DFT results

Q: What does PBEsol give for MnP-type palladium monosilicide?
A: The average volume per atom is 15 Å³ per atom.
Experimentally, it has a volume of 14.51 Å³/atom (diffraction).

Q: What does WC give for Sn3GeSi2N8 (Imm2)?
A: The harmonic mean of the directional hole effective masses is 0.839 m_0.

Task: estimate the LDA result for Mo4SeTe7 (Pm) (remark: doubtful: it includes the strain energy of another functional's geometry).
Answer: enthalpy of formation -0.3 eV per atom

Task: estimate the PBE result for Sn4LiNaAs4 (P2/m) ((001)-plane biaxial strain: -1.6%).
Answer: average volume per atom 25 Å³ per atom

Q: What does LAK give for Pb3Se2Te (C2/m) (ordered Immm structure) (remark: doubtful: it includes the strain energy of another functional's geometry)?
A: The energy relative to the ordered C2/m structure is 4.146 meV/atom.

Q: What does LDA give for Ga2NP (P3m1) ((0001)-plane biaxial strain: -1.5%)?
A: The DOS within ~0.2 eV of E_F is 0.095 states/eV per atom.

Q: What does EAM (force field) give for Mo6PtAl (Pm-3) (-2% uniaxial strain along [001])?
A: The elastic strain energy is 6.924 meV/atom and the σ (uniaxial, tension positive) is -6.881 GPa.

Q: What does PBEsol give for ScFeS3 (Pm-3m)?
A: The average volume per atom is 17 Å³ per atom.

Task: estimate the PBE+D3(BJ) result for WSSe (P-3m1) (strained +1.5% in shear between [1-100] and [11-20]).
Answer: average nearest-neighbor distance 2.447 angstrom, shortest W nearest-neighbour distance 2.407 angstrom and maximum first-shell bond length around tungsten 2.537 angstrom

Task: estimate the PBEsol result for SiGe5N8 (Pm) (+0.75% uniaxial strain along [001]) (remark: without LO-TO splitting).
Answer: highest Γ-point phonon frequency 931 cm⁻¹

Q: What does PBE give for potassium tetrafluoroindate (I-4m2) (with the lattice vectors of KGaF4) (remark: without LO-TO splitting)?
A: The highest Γ-point phonon frequency is 526 cm⁻¹.

Q: What does SevenNet-l3i5 (machine-learned potential) give for Cu2SSe (P3m1) (-3% biaxial strain in the (100) plane)?
A: The elastic strain energy is 8.027 meV/atom and the average in-plane normal stress (+ tensile, − compressive) is -2.412 GPa.

Task: estimate the PBE result for Sn3Mg (P6_3/mmc) (remark: without LO-TO splitting).
Answer: highest Γ-point phonon frequency 145 cm⁻¹

Q: What does r²SCAN give for Co6ZrGe3Si3 (P-6m2) (+0.8% uniaxial deformation along [1-100])?
A: The a is 4.976 angstrom, the c lattice constant is 7.539 angstrom, the ρ is 7.710 g/cm^3, the average nearest-neighbor distance is 2.373 angstrom, the shortest Zr nearest-neighbour distance is 2.571 angstrom and the maximum first-shell bond length around zirconium is 3.104 angstrom.

Task: estimate the PBEsol result for Rb2Au2I5Cl (Cm) (-1% biaxial strain in the (100) plane) (remark: doubtful).
Answer: harmonic mean of the directional hole effective masses 0.209 m_0

Q: What does PBEsol give for Cr2FeSe4 (Fd-3m)?
A: The enthalpy of formation is -0.4 eV per atom.